First-principles data

HSE06+D3(BJ) run on Se (C2/c) finished: calculated min. direct gap = 1.822 eV [measured: Se (P3221): smallest direct gap 1.95 eV (at an unstated temperature)]
HSE06 hybrid DFT run on In3GaPAs3 (Cm), +1% biaxial strain in the (001) plane finished: calculated min. direct gap = 0.537 eV
TASK run on AgCd2AlSe4 (Cm) finished: calculated min. direct gap = 1.627 eV
DD-RSH-CAM run on Y₃GaO₆ (Cmc2₁) finished: calculated min. direct gap = 6.833 eV, median of the energy distribution of optical transitions = 12.29 eV [measured: band gap 5.49 eV (powder, UV-visible absorption)]
TASK run on ordered Mg₀.₂₅Zn₀.₇₅S (R3m) finished: calculated min. direct gap = 3.942 eV [measured: Mg0.25Zn0.75S (alloy, P63mc): band gap 3.95 eV (film, 300 K, optical transmission)]
M11 run on Cs₂AuBi (Cmcm), +3% biaxial strain in the (100) plane, other dimensions held finished: calculated min. direct gap = 4.812 eV
DFT-LDA run on SrPdBi₂O₆ (R3) finished: calculated min. direct gap = 1.020 eV
evGW0@r²SCAN run on ordered MgGa₀.₅Al₁.₅O₄ (R3m), +2.4% biaxial strain in the (10-10) plane finished: calculated min. direct gap = 6.291 eV
r2SCAN meta-GGA run on In7AlN8 (Cm), at 8 GPa finished: calculated min. direct gap = 0.508 eV
HSE06@PBE run on Föppl-structure LiO finished: calculated min. direct gap = 4.434 eV [measured: optical gap 3.0 eV (powder, 295 K, UV/Vis diffuse reflectance)]
HSE06 hybrid DFT run on CuAu-ordered CuInS2 (P-4m2) finished: calculated min. direct gap = 1.252 eV, median of the energy distribution of optical transitions = 6.457 eV [measured: CuInS2 (I-42d): band gap 1.53 eV (bulk)]
HSE06 hybrid DFT run on La₂AgAs₂O (C2/m), +0.8% uniaxial strain along [001] finished: calculated min. direct gap = 0.506 eV, ΔE vs. the undeformed cell = 0.382 meV atom⁻¹, σ_uniaxial (tensile > 0) = 0.445 GPa
HSE06 hybrid DFT run on KAg₂BiCl₆ (R3̄) finished: calculated min. direct gap = 4.386 eV
PBEsol0 run on C₂₀H₁₂Br₂N₄O₄ (Cc) finished: calculated min. direct gap = 3.000 eV
M08-SO run on Cd₂MgSe₃ (Immm) finished: calculated min. direct gap = 2.997 eV
HSE06 hybrid DFT run on ZrSe2, sheet, on the lattice of ZrS2 finished: calculated min. direct gap = 1.814 eV